BEEF-vdW predicts that the (110) surface of VGaO3 (space group Cmcm) (9.0 Å film) (remark: not the ground state) has a net magnetic moment μ of 0.27 μB/atom.
PBEsol gives the (11-20) surface of Cs2NaMnH6 (space group P-3m1) (12.4 Å film) a net magnetic moment μ of 0.20 μB/atom.
PBEsol gives the (11-20) surface of Co3Ag2Cu2 (space group R3m) (6.5 Å film) a net magnetic moment μ of 0.73 μB/atom.
PBEsol predicts that the (11-20) surface of BaGdO2 (space group R-3m) (5.3 Å film) has a net magnetic moment μ of 1.88 μB/atom.
HSE06 predicts that the (112̄0) surface of α-Fe₂O₃ (film thickness 4.7 Å) has a net magnetic moment μ of 1.60 μB/atom.
HISS gives the (001) surface of CmAs (space group Fm-3m) (11.6 Å film) a net magnetic moment μ of 3.50 μB/atom.
PBEsol gives the (001) surface of Fe2Ni (space group Cmcm) (6.8 Å film) a net magnetic moment μ of 2.03 μB/atom.
HSE06 gives the (100) surface of tetragonal Mg₃MnO₄ (space group I4/mmm, #139) (film thickness 6.4 Å) (remark: not the ground state) a net magnetic moment μ of 0.62 μB/atom.
r2SCAN predicts that the (110) surface of Y3Co2Zn (space group P4/mmm) (4.7 Å film) has a net magnetic moment μ of 0.26 μB/atom.
LDA gives monoclinic Ni₂Fe₂Co₃ (space group Cm, #8) a net magnetic moment μ of 1.42 μB/atom.
r²SCAN-L predicts that trigonal MnHfSb₂ (space group P3̄m1, #164) has a net magnetic moment μ of 0.90 μB/atom.
BEEF-vdW predicts that tetragonal SmNi₂B₂C (space group I4/mmm, #139) has a net magnetic moment μ of 0.93 μB/atom.
rVV10 gives rhombohedral CrMn₃Te₈ (space group R3̄m, #166) a net magnetic moment μ of 0.96 μB/atom.
HSE06 predicts that the (010) surface of monoclinic PtNi₂Ag₃O₆ (space group C2/m, #12) (film thickness 4.5 Å) has a net magnetic moment μ of 0.25 μB/atom.
PBEsol+SOC gives tetragonal UPS (space group P4/nmm, #129) (remark: doubtful) a net magnetic moment μ of 0.34 μB/atom. Experiment gives UPS (P4/nmm) a saturation moment per atom of 0.3467 μB (5 K, spontaneous moment from easy-axis magnetisation).
r2SCAN predicts that the (101̄0) surface of trigonal Sr₂Ni₃ (space group P3̄m1, #164) (film thickness 7.0 Å) has a net magnetic moment μ of 0.34 μB/atom.
r2SCAN predicts that monoclinic Co₂Pt₃Mn₄ (space group C2/m, #12) has a net magnetic moment μ of 2.07 μB/atom.
r²SCAN+rVV10 gives the (11-20) surface of TlCdCrCl6 (space group P312) (6.5 Å film) a net magnetic moment μ of 0.33 μB/atom.
HSE06 gives a (100) film of Sc4FeCo3 (about 9 Å thick ({110} on the underlying cubic axes), with Ni for the outermost Co) a net magnetic moment μ of 0.16 μB/atom.
PBEsol predicts that the (101) surface of tetragonal Fe₂Ni₃Cu (space group P4/mmm, #123) (film thickness 12.1 Å) has a net magnetic moment μ of 1.16 μB/atom.
PBEsol gives trigonal LaIr₂O₆ (space group P3̄1m, #162) a net magnetic moment μ of 0.31 μB/atom.
r2SCAN predicts that a (110) film of MgMnRhPt (about 9 Å thick, with Cd for the outermost Mg) has a net magnetic moment μ of 1.20 μB/atom.
r2SCAN gives the (100) surface of tetragonal NpAsS (space group P4/nmm, #129) (film thickness 7.6 Å) a net magnetic moment μ of 1.31 μB/atom.
PBEsol gives the (112̄0) surface of trigonal Ru₂CoNi₃ (space group P3m1, #156) (film thickness 6.5 Å) a net magnetic moment μ of 0.55 μB/atom.